Simulation summary

Task: estimate the GGA-PBEsol result for the Au-Ag compound Au₅Ag (R32, #155).
Answer: phonon resistivity ρph perpendicular to c at room temperature 3.386 μΩ·cm, c-axis electron-phonon resistivity at room temperature 3.740 μΩ·cm, λ 0.197 and electron mean free path at room temperature 27.68 nm

Task: estimate the r²SCAN result for HfMoN₂ (hafnium molybdenum nitride) (P-6m2, #187) (remark: doubtful).
Answer: phonon resistivity ρph perpendicular to c at room temperature 124.9 μΩ·cm, c-axis electron-phonon resistivity at room temperature 172.6 μΩ·cm, λ 1.667 and electron mean free path at room temperature 1.065 nm

Task: estimate the GGA-PBEsol result for NbSiC₂ (P3m1, #156) (remark: doubtful).
Answer: phonon resistivity ρph perpendicular to c at room temperature 121.6 μΩ·cm, c-axis electron-phonon resistivity at room temperature 85.57 μΩ·cm, λ 1.691 and electron mean free path at room temperature 1.225 nm

Task: estimate the GGA-PBEsol result for copper dialuminide (CuAl₂) (P-3m1, #164) (with the lattice vectors of NiAl₂).
Answer: phonon resistivity ρph perpendicular to c at room temperature 3.699 μΩ·cm, c-axis electron-phonon resistivity at room temperature 7.035 μΩ·cm, λ 0.236 and electron mean free path at room temperature 23.92 nm
Measurements on unstrained CuAl2 (I4/mcm) find a resistivity of 6 μΩ cm. Measurements on unstrained CuAl2 (body-centered tetragonal, I4/mcm) find a resistivity of 8 μΩ cm.

Q: What does GGA-PBEsol give for ordered Zr₀.₅Ti₀.₅N (P4/nmm, #129) (SL with (m, n) = (2, 2))?
A: The phonon resistivity ρph perpendicular to c at room temperature is 27.49 μΩ·cm, the c-axis electron-phonon resistivity at room temperature is 22.62 μΩ·cm, the λ is 1.078 and the electron mean free path at room temperature is 3.226 nm.

Q: What does r²SCAN give for rutile iridium dioxide?
A: The phonon resistivity ρph perpendicular to c at room temperature is 7.435 μΩ·cm, the c-axis electron-phonon resistivity at room temperature is 12.42 μΩ·cm, the λ is 0.168 and the electron mean free path at room temperature is 15.41 nm.
When it is measured, the resistivity is 28 μΩ cm (rutile, single crystal, in the basal plane, 300 K, resistivity) and the resistivity is 49 μΩ cm (rutile, single crystal, along c, 300 K, resistivity).

Task: estimate the GGA-PBEsol result for strontium digallide (SrGa₂) (P6/mmm, #191).
Answer: phonon resistivity ρph perpendicular to c at room temperature 24.75 μΩ·cm, c-axis electron-phonon resistivity at room temperature 56.97 μΩ·cm, λ 0.380 and electron mean free path at room temperature 6.950 nm

Task: estimate the GGA-PBEsol result for cobalt(II) telluride (CoTe) (P6₃/mmc, #194).
Answer: phonon resistivity ρph perpendicular to c at room temperature 17.35 μΩ·cm, c-axis electron-phonon resistivity at room temperature 20.46 μΩ·cm, λ 0.354 and electron mean free path at room temperature 5.973 nm